First-principles data

When SnGe2Se3 (space group P-3m1) (+1% biaxial strain in the (0001) plane, other dimensions held) is calculated with MACE-MPA-0 (machine-learned potential), the elastic strain energy is 1.798 meV atom⁻¹ and the mean in-plane normal stress in the tension-positive convention is 1.167 GPa.
We ran PET-OMat-S (machine-learned potential) on A15 Ta3Si (space group Pm-3n) (+1.5% uniaxial strain along [110]) and found that its V/N is 17 A^3/atom.
We ran optB88-vdW on monoclinic Ni-Au-Ag-Sn compound Ni4AuAgSn4 (space group Pm) and found that its V/N is 18 A^3/atom.
When Cu2Mn2AsSb (space group P21/m) (-1.5% uniaxial strain along [100]) is calculated with DFT (PBE), the average DOS within approximately ±0.4 eV of the Fermi level is 0.588 states/eV per atom, the spin polarization around the Fermi energy is -35.87 %, the largest on-site spin moment is 3.492 Bohr magnetons, the elastic strain energy is 0.985 meV atom⁻¹ and the uniaxial stress (tension positive) is -1.473 GPa.
We ran DFT (PBEsol) on cubic perovskite PbHfO3 and found that its theoretical electronic band gap is 2.4 eV. Measurements on PbHfO3 (perovskite, Pbam) find a band gap of 3.4 eV (optical measurement).
We ran MACE-MPA-0 (machine-learned potential) on anatase TiO2 (space group I41/amd) (-1.2% biaxial strain in the (001) plane) and found that its V/N is 12 A^3/atom. Experimentally, unstrained TiO2 (I41/amd) has a volume of 11.37 Å³/atom (298 K, diffraction).
When NiSi2 (space group Fm-3m) (-1% uniaxial strain along [111]) is calculated with GFN1-xTB (tight binding), the elastic strain energy is 0.122 meV atom⁻¹ and the uniaxial stress (tension positive) is -0.466 GPa.
When cubic Rb4HfSe4 (rubidium hafnium selenide) (space group P-43m) is calculated with MACE-MPA-0 (machine-learned potential), the VRH shear modulus G is 8.87 GPa, the Young's modulus (Voigt–Reuss–Hill average) is 22.28 GPa, the stiffness matrix element C11 is 29.13 GPa, the stiffness matrix element C12 is 8.19 GPa and the stiffness matrix element C44 is 7.94 GPa.
We ran WC on trigonal InBN2 (space group P3m1) and found that its hole eff. mass (directional harmonic avg.) is 0.372 m_0.
We ran MACE-MPA-0 (machine-learned potential) on tetragonal Fe-Co-Pd compound Fe2CoPd (space group P4/mmm) and found that its V/N is 13 A^3/atom.
We ran PET-OMAD-S+D3(BJ) (machine-learned potential) on tetragonal ordered AlAs0.5Sb0.5 (space group P-4m2) and found that its E_form is -0.2 eV per atom.
We ran DFT (PBEsol) on monoclinic ScGa2Y3N6 (scandium gallium yttrium nitride) (space group C2/m) (remark: doubtful) and found that its conduction-band effective mass is 0.34 m_0.
We ran B3PW91 on orthorhombic Cd2HgS3 (cadmium mercury sulfide) (space group Imm2) and found that its theoretical electronic band gap is 1.6 eV.
We ran GFN1-xTB (tight binding) on monoclinic ordered Si0.5Ge0.5 (space group Cm) (+0.8% biaxial strain in the (010) plane) and found that its elastic strain energy is 1.381 meV atom⁻¹ and its mean in-plane normal stress in the tension-positive convention is 1.185 GPa.
We ran DFT (PBE) on CuVOTe (space group P4/nmm) (+1% biaxial strain in the (001) plane, other dimensions held) and found that its average DOS within approximately ±0.2 eV of the Fermi level is 0.515 states/eV per atom, its spin polarization around the Fermi energy is 72.64 % and its largest on-site spin moment is 1.971 Bohr magnetons.
When tetragonal Ba2HfO4 (barium hafnium oxide) (space group I4/mmm) is calculated with optB88-vdW, the VRH shear modulus G is 62.07 GPa, the Young's modulus (Voigt–Reuss–Hill average) is 157.6 GPa, the stiffness matrix element C11 is 229.2 GPa, the stiffness matrix element C12 is 59.44 GPa and the stiffness matrix element C13 is 64.17 GPa.
When hexagonal MgB2 (+4.5% uniaxial strain along [1-100], other dimensions held) is calculated with r2SCAN meta-GGA, the lowest zone-center optical phonon frequency (negative if imaginary) is 313.6 cm^-1.
We ran DFT (PBE) on Heusler LiIrGa2 and found that its average DOS within approximately ±0.2 eV of the Fermi level is 0.411 states/eV per atom and its mean carrier speed at the Fermi energy is 7.785 10⁵ m/s.
We ran DFT (PBEsol) on MgCd2Se3 (space group P21) (+0.5% uniaxial strain along [010]) (remark: doubtful: it relaxed to a cell whose proportions differ from the given one's by over 8%) and found that its V/N is 27 A^3/atom.
When monoclinic Pt3NiGe2Si2 (space group Pm) (+4.5% shear strain between [010] and [100]) is calculated with DFT (PBEsol), the average DOS within approximately ±0.2 eV of the Fermi level is 0.286 states/eV per atom, the elastic strain energy is 7.274 meV atom⁻¹ and the τ_shear is 3.463 GPa.
We ran SCAN on tetragonal CdMnTe2 (cadmium manganese telluride) (space group I-42d) (at 1.5 GPa) and found that its largest on-site spin moment is 4.365 Bohr magnetons.
We ran DFT (PBEsol) on GaAl2AsSb2 (space group P3m1) and found that its bulk elastic modulus is 58 GPa.
We ran DFT (PBEsol) on cubic ReO3 (space group Pm-3m) and found that its lowest zone-center optical phonon frequency (negative if imaginary) is 362.7 cm^-1.
When fluorite-type PtIn2 is calculated with DFT-LDA, the average DOS within approximately ±0.2 eV of the Fermi level is 0.368 states/eV per atom and the mean carrier speed at the Fermi energy is 11.58 10⁵ m/s.